Calculations on trigonal Sn4Ge7Si (space group P3m1, trigonal) (biaxial ε∥ = -1%, (0001) plane) with MACE-MPA-0 (machine-learned potential) yield a volume of 26 Å³ per atom.
With optB88-vdW, we obtain for tetragonal Hf-Nb-Ag compound HfNbAg (space group P4/nmm, tetragonal) a volume of 19 Å³ per atom.
With rVV10, we obtain for ScInSb2Se6 (space group R3m) a volume of 27 Å³ per atom.
With MACE-MPA-0+D3(BJ) (machine-learned potential), we obtain for Ba2Ca2Zn2BiAs3 (space group Cm) a volume of 28 Å³ per atom.
With HSE, we obtain for orthorhombic bismuth indium oxide (BiInO3) (space group Pna2_1, orthorhombic) (biaxial ε∥ = +0.5%, (010) plane) a volume of 14 Å³ per atom. When unstrained BiInO3 (Pna21) is measured, the volume is 13.99 Å³/atom (diffraction).
Calculations on Ru3Cu2Al5 (space group P4/mmm) with rSCAN yield a volume of 13 Å³ per atom.
Calculations on monoclinic rubidium actinium yttrium sulfide (Rb2AcYS4) (space group P2/m, monoclinic) with r²SCAN yield a volume of 30 Å³ per atom.
With EAM (force field), we obtain for hexagonal Ti-Cu-Ag compound Ti2CuAg3 (space group P-6m2, hexagonal) (biaxial ε∥ = -1.5%, (11-20) plane) a volume of 17 Å³ per atom.
With LAK, we obtain for cubic Mo-Mn-Al compound MoMn2Al (space group Fm-3m, cubic) (biaxial ε∥ = -3%, (001) plane) (remark: doubtful) a volume of 15 Å³ per atom.
Calculations on monoclinic Cu2HgIn2Se3S2 (space group Cm, monoclinic) with HSE yield a volume of 24 Å³ per atom.
With r²SCAN, we obtain for orthorhombic SnSi4C (space group Imm2, orthorhombic) a volume of 19 Å³ per atom.
With vdW-DF-C09, we obtain for SrZn3O4 (space group Pm-3m) a volume of 12 Å³ per atom.
With optB88-vdW, we obtain for monoclinic platinum palladium selenide (PtPdSe4) (space group P2_1/c, monoclinic) (biaxial ε∥ = +4.5%, (001) plane) (remark: doubtful: it relaxed to a cell whose proportions differ from the given one's by over 8%) a volume of 21 Å³ per atom.
Calculations on monoclinic Zn-Ga-Al compound Zn2GaAl (space group C2/m, monoclinic) (P = 16 GPa) with MACE-MPA-0 (machine-learned potential) yield a volume of 14 Å³ per atom.
With r²SCAN, we obtain for rhombohedral Zr-Ga-Al compound Zr2GaAl3 (space group R-3m, rhombohedral) a volume of 17 Å³ per atom.
Calculations on tetragonal Cr-Ir-Au compound Cr2IrAu5 (space group I4/mmm, tetragonal) with OFR2 yield a volume of 16 Å³ per atom.